Calculated properties

formula, space group, case, expt., method, remark, result
PbZnTe2, "P-6m2, hexagonal", under 1 GPa, -, PBE+D3(BJ), doubtful: the gap is so narrow that the bands may be crossed or inverted, theoretical minimum direct band gap 0.544 eV
ordered Mg0.5Zn0.5O, "Ima2, orthorhombic", +0.75% axial strain in the [010] direction, -, MACE-MPA-0 (machine-learned potential), -, cell volume per atom 12.3 Å³/atom
RuPtNi2Al8, C2, -, -, DFT-r2SCAN, -, density of states N(E) averaged over approximately EF ± 0.4 eV 0.415 states/eV per atom
Hf8Al2C3N3, "P3m1, trigonal", -, -, SCAN, doubtful: it includes the strain energy of another functional's geometry, formation energy -1.30 eV per atom
wurtzite InSb, P63mc, -0.75% uniaxial strain along [1-100], "unstrained InSb (sphalerite, F-43m): band gap = 0.17 eV (300 K, direct)", mBJ, -, theoretical E_gap 0.29 eV
WS2, -, "sheet, +3% biaxial strain in its plane", -, revPBE, -, CBM depth below vacuum 4.38 eV
TiS2, "P-3m1, trigonal", -, volume = 19.14 Å³/atom (diffraction), DFT (LDA), -, cell volume per atom 17.3 Å³/atom
FeCoPtNi, "Pmmm, orthorhombic", +1.6% axial strain along [001] at fixed cross-section, -, EAM (force field), -, elastic strain energy 2.059 meV per atom; applied uniaxial stress (σ > 0 for tension) 3.482 GPa
L12 MgAg3, Pm-3m, +0.5% biaxial strain in the (001) plane, -, MACE-MPA-0 (machine-learned potential), without LO-TO splitting, highest Γ-point phonon frequency 195 cm^-1
moganite (SiO2), C2/c, -1% uniaxial strain along [001], "unstrained SiO2 (C2/c): volume = 12.67 Å³/atom (298 K, diffraction)", DFT-PBEsol, -, cell volume per atom 12.9 Å³/atom
Sn3Ge2Si, Imm2, -, -, DFT-PBEsol, -, cell volume per atom 27.8 Å³/atom
BN, "Fmm2, orthorhombic", (010)-plane biaxial strain: +0.75%, -, DFT (LDA), -, elastic strain energy 3.362 meV per atom; mean in-plane stress (negative in compression) 7.970 GPa
ordered KCl0.75Br0.25, "Pmmm, orthorhombic", -, -, DFT (LDA), -, formation energy -2.06 eV per atom
LuNi5, "P6/mmm, hexagonal", "ε_biax = +2.4% in the (11-20) plane, all other strains zero", -, DFT-PBEsol, -, density of states N(E) averaged over approximately EF ± 0.2 eV 1.060 states/eV per atom; spin polarization near the Fermi level -28.68 %; maximum spin magnetic moment on a single atom 0.355 Bohr magnetons; elastic strain energy 17.45 meV per atom; mean in-plane stress (negative in compression) 8.725 GPa
MgZnHgTe3, "Imm2, orthorhombic", (001)-plane biaxial strain: +2%, -, DFT-r2SCAN, -, maximum first-shell Hg–neighbour separation r_max 2.850 angstrom; strain component in the direction normal to (001) -2.608 %
CeB6, Pm-3m, -, "highest zone-centre phonon = 1271 cm⁻¹ (single crystal, 300 K, Raman scattering)", DFT-PBEsol, without LO-TO splitting, highest Γ-point phonon frequency 1336 cm^-1
Li2Co3TaO8, "R-3m, rhombohedral", -, -, DFT-PBEsol, doubtful, theoretical minimum direct band gap 0.835 eV
AlBiO3, "R-3, rhombohedral", -, -, MACE-MPA-0+D3(BJ) (machine-learned potential), -, minimum optical phonon frequency ω_min at the Γ point (imaginary modes negative) 102.0 cm^-1
InGe2SbS5, -, "sheet, +3.6% in-plane biaxial strain", -, DFT-PBE, -, me* 0.25 m_0
GeSc2Se2Te2, "Imm2, orthorhombic", (001)-plane biaxial strain: -3%, -, DFT (LDA), -, strain component in the direction normal to (001) 0.663 %
CaMgMn2Bi4, "Pmm2, orthorhombic", under 2 GPa, -, DFT-PBEsol, -, lattice constant a 4.400 angstrom; unit-cell edge length b 4.403 angstrom; lattice parameter c 9.844 angstrom; mass per unit volume 8.795 g cm⁻³; average nearest-neighbor distance 2.948 angstrom; shortest bond length from Mg to its first coordination sphere 3.117 angstrom
WSe2, -, "sheet, +3% in-plane biaxial strain", -, GFN1-xTB (tight binding), without LO-TO splitting, highest Γ-point phonon frequency 297 cm^-1
γ-Si3N4, Fd-3m, -, "band gap = 4.8 eV (cubic spinel, powder, soft X-ray absorption and emission spectroscopy)", GFN1-xTB (tight binding), -, theoretical minimum direct band gap 4.548 eV
LiLa2RuO6, P21/c, -1.5% biaxial strain in the (010) plane, "unstrained LiLa2RuO6 (P21/c): ordered moment = 2.2 μB (for Ru, give or take 0.2, by neutron diffraction)", HSE06@PBE, -, maximum spin magnetic moment on a single atom 1.911 Bohr magnetons
monoclinic Ga2Se3, -, (100)-plane biaxial strain: -0.5%, -, DFT-PBE, -, maximum first-shell Se–neighbour separation r_max 2.509 angstrom; strain component in the direction normal to (100) 0.188 %
BaAg2O2, P-3m1, -, -, SevenNet-l3i5 (machine-learned potential), -, Hill-averaged shear modulus GH 18.37 GPa; E_VRH 50.81 GPa; C11 97.19 GPa; C12 52.60 GPa; C13 65.19 GPa; C33 93.53 GPa
HfTi3O8, C2/m, +1.2% biaxial strain in the (001) plane, -, GFN1-xTB (tight binding), -, theoretical E_gap 1.37 eV
KSbS2, "R-3m, rhombohedral", -, -, MACE-MPA-0+D3(BJ) (machine-learned potential), -, bulk modulus K 43 GPa
Si, -, sheet, -, DFT-PBEsol, -, E_vac − EF 4.65 eV
NiAl9, "P-6m2, hexagonal", -, -, DFT-r2SCAN, -, density of states N(E) averaged over approximately EF ± 0.2 eV 0.365 states/eV per atom
Sr4HgCdGe2, R-3m, at 2 GPa, -, DFT-PBEsol, -, cell volume per atom 27.4 Å³/atom
AuCu3-type LuGa3, -, +1.5% axial strain in the [111] direction, unstrained LuGa3 (Pm-3m): volume = 18.11 Å³/atom (diffraction), DFT-PBE, -, cell volume per atom 18.9 Å³/atom